Computed values

K2TaNbO6 (P4/mmm), neutral O interstitial, 30-atom cell / HSE03 / computed largest spacing between adjacent energy levels near the Fermi level 1.843 eV / computed energy of the lowest unoccupied state relative to the highest occupied state 1.843 eV / total spin moment per cell 2 Bohr magnetons / largest local spin magnetic moment μ_spin 1.371 Bohr magnetons; vs lab value: undoped KTa0.5Nb0.5O3 (alloy): band gap = 3.6 eV
MoSeTe (P-6m2, No. 187), neutral Cu interstitial (Cuᵢ), 24-atom cell / DFT (LDA) / computed largest spacing between adjacent energy levels near the Fermi level 0.468 eV / computed energy of the lowest unoccupied state relative to the highest occupied state 0.000 eV
2H-MoS₂ (P6₃/mmc, No. 194), In atom occupying a Mo lattice site (In_Mo), 1 in 8 / PBE0 (remark: doubtful) / computed largest spacing between adjacent energy levels near the Fermi level 0.657 eV
Ba2SrTi3O9 (Amm2), neutral Ti vacancy (site 1 of 3), 30-atom cell / DFT-PBEsol / computed largest spacing between adjacent energy levels near the Fermi level 2.393 eV / computed energy of the lowest unoccupied state relative to the highest occupied state 0.000 eV
β-Ge3N4 (P63/m), C substituting for N (site 2 of 2), 1 in 16 / DFT-PBEsol / computed largest spacing between adjacent energy levels near the Fermi level 0.619 eV / computed energy of the lowest unoccupied state relative to the highest occupied state 0.315 eV
Si₅GeN₈ (Pm, No. 6), O atom occupying a N lattice site (O_N) (site 1 of 8), 1 in 16 / PBE+D3 / computed largest spacing between adjacent energy levels near the Fermi level 2.403 eV / computed energy of the lowest unoccupied state relative to the highest occupied state 0.000 eV
ZnMg₅O₆ (C2/m, No. 12) / DFT-PBE / computed largest spacing between adjacent energy levels near the Fermi level 3.477 eV / computed energy of the lowest unoccupied state relative to the highest occupied state 3.477 eV
Sn₄S₅Se₃ (R3m, No. 160), Br atom occupying a S lattice site (Br_S) (site 3 of 3), 20% Br / DFT (LDA) / computed largest spacing between adjacent energy levels near the Fermi level 0.388 eV / computed energy of the lowest unoccupied state relative to the highest occupied state 0.000 eV; vs lab value: undoped SnS1.25Se0.75 (alloy, P-3m1): optical gap = 1.71 eV (300 K, piezoreflectance)
PtCdF₆ (R-3, No. 148), neutral Cd vacancy (V_Cd), 32-atom cell / DFT (LDA) / computed largest spacing between adjacent energy levels near the Fermi level 1.623 eV / computed energy of the lowest unoccupied state relative to the highest occupied state 0.000 eV
Sc4InN5 (R-3m), neutral N vacancy (site 2 of 3), 30-atom cell / DFT-PBE / computed largest spacing between adjacent energy levels near the Fermi level 0.592 eV / computed energy of the lowest unoccupied state relative to the highest occupied state 0.000 eV
willemite-II Si3N4 (I-43d), neutral N vacancy, 28-atom cell / DFT-PBEsol / computed largest spacing between adjacent energy levels near the Fermi level 1.781 eV / computed energy of the lowest unoccupied state relative to the highest occupied state 0.000 eV; vs lab value: undoped Si3N4 (amorphous): band gap = 5.0 eV (298 K)
Ge9Si25P2 (Cm), close pair / GFN1-xTB (tight binding) / computed largest spacing between adjacent energy levels near the Fermi level 0.528 eV / computed energy of the lowest unoccupied state relative to the highest occupied state 0.528 eV